Computed values

Q: What does WC give for a (100)-oriented surface of ordered In0.2Al0.8Sb [I-4m2, No. 119] (6.6 Å film) (remark: doubtful: the gap is so narrow that the bands may be crossed or inverted)?
A: The computed min. direct gap is 0.419 eV.

Q: What does r²SCAN give for a neutral Mg monovacancy (V(Mg)) (site 1 of 2) in Cd4Mg2SeTe5 [Pmm2, No. 25] (24-atom cell, from the pure elements)?
A: The ΔE_f is 4.2 eV.

Task: estimate the SG4 result for CY2 electride.
Answer: average electron speed at the Fermi level 2.154 10⁵ m/s

Q: What does LAK give for Al4C5Zr2 [R-3m, No. 166]?
A: The density of states within about 0.4 eV of the Fermi energy is 0.145 states/eV per atom.

Task: estimate the PBEsol result for a (110)-oriented surface of CuTa2W [P4/mmm, No. 123] (9.2 Å film).
Answer: density of states within about 0.2 eV of the Fermi energy 0.829 states/eV per atom

Q: What does HSE12 give for a (11-20)-oriented surface of Cl6MnSnTl2 [R-3, No. 148] (7.4 Å film) (remark: not the ground state)?
A: The electron affinity (EA) is 3.1 eV.

Task: estimate the r²SCAN result for a (100)-oriented surface of CdSTe2Zn2 [I-4m2, No. 119] (4.2 Å film).
Answer: surface energy 0.2 J m-2

Q: What does EV93 give for Ge on the As site (Ge(As)) in ordered Ga0.75Al0.25P0.5As0.5 [P-4m2, No. 115] (1 in 8) (remark: doubtful)?
A: The total magnetic moment per cell is 0.272 Bohr magnetons and the maximum local spin moment is 0.061 Bohr magnetons.

Experimentally, P2Ru (Pnnm) has a band gap of 1.0 eV (powder, 300 K, handbook value).
Task: estimate the PBEsol result for marcasite-type P2Ru [Pnnm, No. 58].
Answer: computed bandgap 0.4 eV

Task: estimate the PBEsol result for Mo2Nb5Ti5 [C2/m, No. 12].
Answer: density of states within about 0.4 eV of the Fermi energy 1.443 states/eV per atom

Task: estimate the r²SCAN result for ordered RbMo0.5W0.5Br6 [R-3m, No. 166].
Answer: density 4.360 g cm⁻³, mean NN distance 2.638 Å, a 10.14 Å, lattice constant c 18.10 Å, mean separation ⟨d⟩ between tungsten and its 6 closest neighbors 2.482 Å and mean separation ⟨d⟩ between molybdenum and its 6 closest neighbors 2.515 Å

Task: estimate the PET-OMat-S (machine-learned potential) result for AgAl3Ge2Sc3 [P-62m, No. 189].
Answer: mean atomic volume 18 Å3/atom